Q: What does B1WC give for C7H5As (space group Pc)?
A: The calculated minimum direct energy gap is 3.907 eV.

Task: estimate the r²SCAN result for ruthenium tetraphosphide (space group C2221) (on the lattice of FeP4).
Answer: calculated minimum direct energy gap 1.490 eV
In the lab, unstrained RuP4 (r, CdP4 type, P21/c) shows a band gap of 0.38 eV (powder, 300 to 500 K, thermal gap, twice the resistivity activation energy, resistivity vs temperature).

Q: What does MS0 give for CSi5 (space group C222)?
A: The calculated minimum direct energy gap is 0.373 eV.

Q: What does r²SCAN give for LaHgSbS (space group R-3m) (-3.6% biaxial strain in the (0001) plane, other dimensions held)?
A: The calculated minimum direct energy gap is 0.157 eV.

Task: estimate the HSE result for K2AcBiSe4 (space group P2/m).
Answer: calculated minimum direct energy gap 2.534 eV and directional harmonic mean hole mass ⟨1/m_h*⟩⁻¹ 0.905 m_e

Task: estimate the TASK result for CdZn2SeTe2 (space group P3m1) (+0.75% uniaxial strain along [11-20]).
Answer: calculated minimum direct energy gap 1.375 eV

Q: What does r²SCAN give for monoclinic aluminum niobate?
A: The calculated minimum direct energy gap is 4.252 eV.

Task: estimate the revPBE0 result for BaScAuTe3 (space group Cmcm) (-1.6% biaxial strain in the (001) plane).
Answer: calculated minimum direct energy gap 1.783 eV

Q: What does SOGGA11 give for Sr3V2O8 (space group C2) (-0.8% biaxial strain in the (001) plane)?
A: The calculated minimum direct energy gap is 3.949 eV.
In experiments on unstrained Sr3V2O8 (rhombohedral, R-3m), the optical gap is 3.85 eV (fundamental absorption boundary, optical absorption).

Q: What does HSE give for lead dioxide (space group I41/amd) (+1% biaxial strain in the (100) plane)?
A: The calculated minimum direct energy gap is 1.386 eV, the E_strained − E_unstrained is 2.093 meV atom⁻¹ and the average of the two in-plane principal stresses (tension taken as positive) is 2.076 GPa.

Q: What does MS2 give for Mg2BeZn2Te5 (space group I-4m2)?
A: The calculated minimum direct energy gap is 2.209 eV.

Q: What does PBEsol0 give for wurtz-stannite Cu2CdSiS4 (+1.5% biaxial strain in the (010) plane, other dimensions held)?
A: The calculated minimum direct energy gap is 2.841 eV.
As measured, unstrained Cu2CdSiS4 (orthorhombic, Pmn21) has a band gap of 2.45 eV.

Task: estimate the sX-LDA result for Ca2CO4 (space group Pnma).
Answer: calculated minimum direct energy gap 5.234 eV

Task: estimate the PBE0@PBE result for ordered Cd0.5Zn0.5S (space group P3m1) (-2% biaxial strain in the (0001) plane).
Answer: calculated minimum direct energy gap 3.050 eV

Task: estimate the RS-DDH result for Ag2ZnBr2I2 (space group P1).
Answer: calculated minimum direct energy gap 3.736 eV

Q: What does HSE give for CsPbInBr5Cl (space group P1) (at 1.5 GPa)?
A: The calculated minimum direct energy gap is 3.681 eV and the directional harmonic mean hole mass ⟨1/m_h*⟩⁻¹ is 1.418 m_e.

Q: What does mBJ give for InAlS3 (space group R3c) (-1% biaxial strain in the (0001) plane)?
A: The calculated minimum direct energy gap is 2.938 eV.

Q: What does DSH give for Ruddlesden-Popper Ba2ZrO4 (space group I4/mmm)?
A: The calculated minimum direct energy gap is 6.079 eV.

Q: What does r²SCAN give for platinum(II) sulfide (space group P42/m) (+2% biaxial strain in the (100) plane, other dimensions held)?
A: The calculated minimum direct energy gap is 0.302 eV.
Experimentally, unstrained PtS (P42/mmc) has an optical gap of 0.8 eV (298 K).

Q: What does HSE give for BaMoSe4 (space group I41/a)?
A: The calculated minimum direct energy gap is 1.317 eV.

Q: What does evGW0@r²SCAN give for Mg5PbSSe5 (space group R3)?
A: The calculated minimum direct energy gap is 3.621 eV.

Task: estimate the mBEEF result for bismuth selenoiodide (space group P21/m) (+0.5% biaxial strain in the (100) plane).
Answer: calculated minimum direct energy gap 1.824 eV
In the lab, BiSeI (Pnma) shows a smallest direct gap of 1.39 eV (film, room-temperature photoluminescence peak).

Q: What does HSE give for Y3InS6 (space group Cmc21) (-2.25% uniaxial strain along [100])?
A: The calculated minimum direct energy gap is 3.105 eV, the E_strained − E_unstrained is 4.668 meV atom⁻¹ and the σ (uniaxial, tension positive) is -2.775 GPa.

Q: What does TASK give for Li2CdGeSe3Te (space group Cm)?
A: The calculated minimum direct energy gap is 2.126 eV.

Task: estimate the CAM-B3LYP result for PbSrInSbO6 (space group F-43m).
Answer: calculated minimum direct energy gap 6.300 eV

Q: What does HSE give for NaMgScI6 (space group P312)?
A: The calculated minimum direct energy gap is 3.406 eV.

Task: estimate the HSE result for KH3NBr (space group P21).
Answer: calculated minimum direct energy gap 5.410 eV

Task: estimate the RS-DDH result for LaYbH2O4 (space group Pm) (remark: 4f levels left out).
Answer: calculated minimum direct energy gap 6.317 eV and median optical transition energy E_med 12.37 eV

Q: What does GGA-PBEsol give for BaSrHfS4 (space group Cmmm)?
A: The calculated minimum direct energy gap is 0.555 eV.

Task: estimate the HSE06+D3(BJ) result for C28H30O2S2 (space group P-1).
Answer: calculated minimum direct energy gap 1.549 eV

Q: What does HISS give for C4H4N8O2 (space group P21/c) (-2.4% uniaxial strain along [001])?
A: The calculated minimum direct energy gap is 4.092 eV and the directional harmonic mean hole mass ⟨1/m_h*⟩⁻¹ is 3.062 m_e.

Q: What does DD-RSH-CAM give for Cu3VS3Te (space group R3m)?
A: The calculated minimum direct energy gap is 2.300 eV.